{"formula": "Mg2Cu", "sg": "P6_222, no. 180", "case": "-1% uniaxial strain along [1-100]", "xc": "EAM (force field)", "remark": "doubtful: it relaxed to a cell whose proportions differ from the given one's by over 8%", "E(ε) − E(0) [meV atom⁻¹]": 0.251, "axial stress under uniaxial loading (tensile positive) [GPa]": -0.409}
{"formula": "TiWAlC", "sg": "P-6m2", "case": "at 8 GPa", "xc": "DFT-PBEsol", "D(E) averaged from about 0.2 eV below to about 0.2 eV above E_F [states/eV per atom]": 0.523}
{"formula": "HfCo6Ge6", "sg": "P6/mmm, no. 191", "case": "-0.8% uniaxial strain along [1-100]", "xc": "SevenNet-l3i5 (machine-learned potential)", "E(ε) − E(0) [meV atom⁻¹]": 0.433, "axial stress under uniaxial loading (tensile positive) [GPa]": -1.305}
{"formula": "Sn3S5Se", "case": "free-standing 2D crystal", "xc": "DFT-HSE06", "remark": "doubtful", "ionization energy [eV]": 6.89}
{"formula": "MgSnS2", "case": "sheet", "xc": "DFT-r2SCAN", "lattice constant a [angstrom]": 3.997, "⟨d_NN⟩ [angstrom]": 2.483, "vertical distance between the top and bottom atoms [angstrom]": 4.715, "smallest first-neighbour distance of magnesium [angstrom]": 2.313, "longest Mg–X distance (X = first-shell neighbor) [angstrom]": 2.313}
{"formula": "cubic lanthanum aluminum oxide", "case": "+1% biaxial strain in the (111) plane", "measured": "unstrained LaAlO3 (Pm-3m): volume 11.11 Å³/atom (diffraction)", "xc": "PET-OMAD-S (machine-learned potential)", "mean atomic volume [A^3/atom]": 11.1}
{"formula": "HfReS2Se2", "sg": "P-6m2, no. 187", "case": "+2.4% biaxial strain in the (0001) plane", "xc": "rev-vdW-DF2", "D(E) averaged from about 0.2 eV below to about 0.2 eV above E_F [states/eV per atom]": 0.396, "E(ε) − E(0) [meV atom⁻¹]": 15.78, "average in-plane stress (σ_xx + σ_yy)/2 (tensile > 0) [GPa]": 4.924}
{"formula": "WPt", "sg": "P4/mmm, no. 123", "case": "-1.5% uniaxial strain along [110]", "xc": "optB88-vdW", "remark": "without LO-TO splitting", "highest Γ-point phonon frequency [cm⁻¹]": 161}